Computed values

GGA-PBEsol predicts that SnO$_2$ (tin oxide) in C2/m has a volume of 14.1 Å³/atom. Measurements on SnO2 (P42/mnm) find a volume of 11.92 Å³/atom (diffraction).
GGA-PBEsol predicts that intermetallic TiNbMoGa in P4mm has a resistivity times mean free path, ρλ (mean over directions) of 22.34 10⁻¹⁶ Ω m², a resistivity times mean free path, ρλ (in the basal plane) of 23.39 10⁻¹⁶ Ω m², a resistivity times mean free path, ρλ (along c) of 20.50 10⁻¹⁶ Ω m², a Poisson's ratio (Hill average) of 0.303, a longitudinal speed of sound in a polycrystal of 5.898 km/s and a transverse speed of sound in a polycrystal of 3.135 km/s.
GGA-PBEsol gives SnCSi in Imm2 ((001) biaxial strain, ε = -1.2%) (remark: without LO-TO splitting) a highest zone-center phonon frequency of 614 cm-1.
HSE06+D3(BJ) predicts that BiAsSe$_3$ in R3m has a volume of 24.3 Å³/atom.
r2SCAN+rVV10 gives intermetallic V$_2$Co$_3$ in I4/mmm a volume of 11.3 Å³/atom.
DFT-LDA gives Al3P2As in Imm2 (+1.6% biaxial strain in the (001) plane) a computed smallest direct gap of 1.479 eV.
B3PW91 gives Zn$_2$GeTe$_4$ in I$\bar{4}$2m (uniaxial ε_[100] = +1.5%, ε$_⊥$ = 0) a computed band gap of 1.77 eV.
DFT-LDA gives GeS in P3m1 a lowest optical phonon at the zone centre (negative if imaginary) of 233.8 cm⁻¹.
GGA-PBEsol gives intermetallic MgLa$_2$ in C2/c a volume of 30.5 Å³/atom.
r2SCAN meta-GGA predicts that HfZrCS in P63mc has a phonon-limited resistivity at 300 K of 15.1 μΩ cm.
WC gives LaSH in P6$_3$/mmc a hole mass (harmonic mean over directions) of 1.047 m_e.
GGA-PBEsol gives intermetallic Sc$_2$Cu$_2$Zn in Immm (remark: without LO-TO splitting) a highest zone-center phonon frequency of 257 cm-1.